First-principles data

[r2SCAN+U] aluminum chromium oxide (AlCrO3) (R32): formation energy = -2.87 eV per atom
[r2SCAN+U] potassium cobalt fluoride (KCoF4) (C2/c): largest altermagnetic splitting = 0.10 eV, mean altermagnetic splitting = 0.021 eV, lead of the best altermagnetic order over the best other = 0.7 meV per magnetic atom
[r²SCAN] LiRh2OsO6 (Pmn21): computed band gap = 0.00 eV
[an optimally tuned hybrid (PBE-based, with a spin-orbit correction)] lithium strontium antimonide (LiSrSb) (Pnma): computed excess of the least direct gap over the band gap, by the optimally tuned hybrid = 0.00 eV
[r²SCAN] Th2Pt5In4 (P3m1): density = 13.07 g/cm³, energy above competing phases = 69 meV/atom, cohesive energy = 5.42 eV/atom, states at Fermi level = 0.40 per eV per atom
[r²SCAN] scandium iron phosphide (ScFe2P2) (I4/mmm): computed band gap = 0.00 eV
[r²SCAN] CrVO4 (chromium(III) vanadate) (C2): density = 4.29 g/cm³, energy above competing phases = 89 meV/atom, cohesive energy = 5.66 eV/atom
[r²SCAN] cesium palladium chloride (Cs2PdCl5) (P4/mmm): volume = 33.5 Å³ per atom
[PBE0] high-pressure hexagonal dilithium carbonate: volume = 8.1 Å³ per atom; vs experimental value: Li2CO3 (C2/c): volume 9.73 Å³/atom (diffraction)
[PBE] Fe2BaO3S (P-31m): magnetic moment = 0.00 μB per atom
[PBE] Li3NaGeO4 (P21/m): volume = 10.7 Å³ per atom; vs experimental value: Li3NaGeO4 (I41/a): volume 10.90 Å³/atom (293 K, diffraction)
[r²SCAN] titanium beryllium germanide (Ti2BeGe2) (P4/mbm): bulk modulus = 127 GPa
[r²SCAN] Ru2HfGe (Fm-3m): computed band gap = 0.00 eV
[r²SCAN] γ-gallium monoselenide (R3m): volume = 25.7 Å³ per atom; vs experimental value: GaSe (P63/mmc): volume 24.13 Å³/atom (diffraction)
[r2SCAN+U] chromium tin oxide (Cr3SnO6) (R-3): formation energy = -2.14 eV per atom
[r2SCAN+rVV10] barium silver copper oxide (BaAgCu2O4) (Cmmm) (remark: the magnetic order is undecided): largest atomic moment = 0.42 μB, magnetisation = 0.00 T, size of the spin polarisation at Fermi level = 0.0 %, lead of parallel spins over the best other order = -1.8 meV per magnetic atom